ErMoB3 (P21/m): theory against experiment

Volume. Calculations give 11.29 Å³/atom with r2SCAN and 11.63 Å³/atom with PBE. Experiment gives 11.31 Å³/atom (diffraction).